First-principles data

PBEsol+D3(BJ) gives the (110) surface of AgAlTe2 (I-42d) (11.0 Å film) an ionization energy of 5.24 eV.

PBE+D3(BJ) gives a sheet of Li3AlGa2S6 (C2) (1 layer) an ionization energy of 6.98 eV.

PBEsol predicts that a (110) slab of 3C-SiC (F4̄3m) (10.8 Å thick hydrogen-passivated film) has an ionization energy of 5.06 eV.

HSE06@PBE gives the (11-20) surface of α-GeTe (R3m) (10.4 Å film) an ionization energy of 4.80 eV.

PBE0@PBE predicts that a (112̄0) slab of rhombohedral TlBiSeTe (R3m) (t_film = 8.7 Å) has an ionization energy of 5.19 eV.

PBEsol predicts that a (110) slab of cubic NaI (sodium iodide) (Fm3̄m) (t_film = 4.5 Å) has an ionization energy of 5.82 eV. Measurements on NaI (Fm-3m) find an ionisation energy of 7.3 eV (photoemission threshold).

PBEsol+SOC gives a (101̄0) slab of hexagonal GaP (t_film = 13.3 Å) an ionization energy of 5.24 eV. Experimentally, GaP (F-43m) has an ionisation energy of 5.83 eV (photothreshold).

PBE+D3(BJ) predicts that a freestanding sheet of rhombohedral Bi₂Te₂Se (R3̄m) (1 monolayer) has an ionization energy of 5.37 eV.

optB88-vdW gives a (110) slab of zincblende SiGe (F4̄3m) (9.8 Å thick hydrogen-passivated film) an ionization energy of 4.65 eV.

PBEsol predicts that the (11-20) surface of MgZnO2 (R3m) (6.5 Å film) has an ionization energy of 5.37 eV.

PBE predicts that a (010) slab of orthorhombic SiO₂ (Pna2₁) (t_film = 14.1 Å) has an ionization energy of 8.00 eV. Measurements on SiO2 (amorphous) find an ionisation energy of 9.4 eV.

rev-vdW-DF2 predicts that a (001) slab of pseudobrookite MgTi₂O₅ (t_film = 5.1 Å) has an ionization energy of 6.29 eV.

r2SCAN gives a (110) slab of tetragonal MgZn₄O₅ (magnesium zinc oxide) (I4/mmm) (t_film = 8.5 Å) an ionization energy of 5.08 eV.

LDA predicts that a (100) slab of monoclinic HfTiO₄ (hafnium titanium oxide) (C2/m) (t_film = 15.1 Å) has an ionization energy of 6.32 eV.

PBEsol gives a sheet of TiAsCl (P3m1) (1 layer) (remark: doubtful) an ionization energy of 5.14 eV.

PBEsol predicts that a sheet of ZnSnI6 has an ionization energy of 6.14 eV.

rSCAN gives a (010) slab of monoclinic Cd₃ZnSe₂Te₂ (Cm) (t_film = 6.6 Å) an ionization energy of 5.75 eV.

PBE predicts that the (11-20) surface of Ga3P2Sb (P3m1) (6.0 Å film) has an ionization energy of 5.10 eV.

PBE gives a (100) slab of orthorhombic SnSi₃ (tin silicide) (Pmma) (6.0 Å thick hydrogen-passivated film) an ionization energy of 4.65 eV.

r2SCAN predicts that a (110)-cut slab of Ge₂N₂O (film thickness ~9 Å) has an ionization energy of 7.12 eV.

rSCAN gives a (100)-cut slab of ZrTiO₄ (zirconium titanium oxide) (approximately 8 Å thick, with Se on the outermost O sites) an ionization energy of 7.37 eV.

r²SCAN+D4 gives a (112̄0) slab of α-BeO (t_film = 10.8 Å) an ionization energy of 7.71 eV.

r2SCAN predicts that a freestanding sheet of tetragonal PbZrS₂F₂ (P4mm) (1 monolayer) (remark: doubtful) has an ionization energy of 7.06 eV.

HSE06@PBE predicts that a (100) slab of orthorhombic InAlP₂ (indium aluminum phosphide) (Pmn2₁) (t_film = 6.0 Å) has an ionization energy of 5.96 eV.

HSE06@PBE gives a (100) slab of orthorhombic InGa₂N₃ (indium gallium nitride) (Cmc2₁) (t_film = 5.0 Å) an ionization energy of 6.74 eV.

PBEsol gives a (112̄0) slab of α-LiGaO₂ (R3̄m) (t_film = 4.4 Å) an ionization energy of 5.51 eV.

PBEsol predicts that a (112̄0) slab of trigonal Ga₃PAs₂ (P3m1) (t_film = 9.9 Å) has an ionization energy of 5.04 eV.

PBEsol predicts that the (001) surface of NaH (Fm-3m) (12.0 Å film) has an ionization energy of 4.14 eV.

PBEsol+D3(BJ) gives a sheet of GaSe (P-6m2) (2 layers) an ionization energy of 5.25 eV. Experimentally, GaSe (P-6m2) has an ionisation energy of 5.4 eV (ultraviolet photoemission in ultrahigh vacuum).

r2SCAN predicts that a (112̄0) slab of trigonal In₂NP (P3m1) (t_film = 7.8 Å) has an ionization energy of 5.40 eV.

PBEsol predicts that a freestanding sheet of SnPbSSe has an ionization energy of 4.20 eV.

LDA gives a freestanding sheet of monoclinic LiGaCl₄ (lithium gallium chloride) (C2/m) (2-layer-thick film) an ionization energy of 7.94 eV.